RbCdCl₃ (rubidium cadmium trichloride) in #194 by HSE06 hybrid DFT -> lattice parameter a 7.295 Å, c 6.560 Å, mass density 3.342 g/cm^3, average distance from each atom to its closest neighbor 2.840 Å, d_min(Cl–first shell) 2.638 Å, longest Cl–neighbour distance in the first coordination sphere 2.638 Å
ferroelectric lithium metaniobate in #161 by r2SCAN meta-GGA -> theoretical direct band gap 4.075 eV [experiment: smallest direct gap 3.8 eV (single crystal, optical absorption)]
ZrTiMoN₃ in #44 by r2SCAN meta-GGA -> theoretical E_g 0.00 eV
Zr₄Mo in #87, on the lattice of Ti4Mo by r2SCAN meta-GGA -> electronic density of states near the Fermi level (within about 0.2 eV) 1.004 states/eV per atom, unscreened plasma energy averaged over polarisation directions 6.079 eV, intraband plasma frequency ω_p (E ∥ ab) 5.729 eV, unscreened plasma frequency along c 6.725 eV, ρ × λ (directional average) 6.751 10⁻¹⁶ Ω m², ρλ perpendicular to the c-axis 7.940 10⁻¹⁶ Ω m²
Mo2CuNi in Pmm2, on the lattice of Mo2IrNi by optB86b-vdW -> theoretical E_g 0.00 eV
Mo2TiTe6 in C2/m, on the lattice of Zr2TiTe6 by HSE06 hybrid DFT -> theoretical E_g 0.00 eV
KLaSn₂O₆ in #12, on the lattice of KLaTi2O6 by DFT (PBEsol) -> lowest optical-branch frequency at the BZ center (negative for an imaginary mode) -106.4 cm⁻¹, mean high-frequency relative permittivity 3.482, mean long-wavelength refractive index 1.866
TiNiCuSi₂ in #119 by r2SCAN meta-GGA -> formation enthalpy -0.50 eV/atom
ZnLa₂N₂ in #139 by HSE06 hybrid DFT (remark: doubtful: it includes the strain energy of another functional's geometry) -> formation enthalpy -0.98 eV/atom
Sc₂InGaN₄ in #156 by HSE06 hybrid DFT -> theoretical direct band gap 2.462 eV
Ba₂SeS₂ in #36 by DFT (PBEsol) -> mean high-frequency relative permittivity 7.213, mean long-wavelength refractive index 2.686
Fr2AgCl5 in P4/mmm by HSE06 hybrid DFT (remark: doubtful: it relaxed to a cell whose proportions differ from the given one's by over 8%) -> formation enthalpy -1.17 eV/atom
CdInGaSe₂Te₂ in #5, at 1 GPa by HSE06 hybrid DFT -> volume 30.6 Å³ per atom
Y₂CuAu in #225, on the lattice of Y2CuGa by r2SCAN meta-GGA -> electronic density of states near the Fermi level (within about 0.2 eV) 0.527 states/eV per atom, average v_F 4.943 10⁵ m/s
Ca₂C in #225 by DFT (PBEsol) -> volume 19.9 Å³ per atom
La₃AlO in #221 by r2SCAN meta-GGA (remark: doubtful) -> electronic density of states near the Fermi level (within about 0.2 eV) 0.595 states/eV per atom
LaPt in P63/mmc by r2SCAN meta-GGA -> 300 K lattice-scattering resistivity in the basal plane 25.34 micro-ohm cm, ρ_ph(300 K) along c 12.81 micro-ohm cm, EPC constant λ 0.333, electron mean free path at 300 K 8.589 nm
RuSe2 in C2/m by HSE06+D3(BJ) -> volume 18.5 Å³ per atom [experiment: RuSe2 (Pa-3): volume 17.41 Å³/atom (diffraction)]
Mo₂Si in #140, on the lattice of Ta2Si by optB86b-vdW -> electronic density of states near the Fermi level (within about 0.2 eV) 0.879 states/eV per atom
AgCuHgGeSe₄ in #82, +1% biaxial strain in the (100) plane, other dimensions held by HSE06 hybrid DFT -> theoretical direct band gap 0.374 eV
PtAg2Zn3 in P4/mmm by PET-MAD-S 1.6 (machine-learned potential) -> volume 15.2 Å³ per atom
ZrTiPt2Cu2In2 in P-4m2 by MACE-MPA-0 (machine-learned potential) -> formation enthalpy -0.52 eV/atom
rock-salt lead monoselenide by DFT-LDA -> volume 27.5 Å³ per atom [experiment: volume 28.45 Å³/atom (120 K, diffraction)]
WMo₅ in #164 by OFR2 -> electronic density of states near the Fermi level (within about 0.2 eV) 0.577 states/eV per atom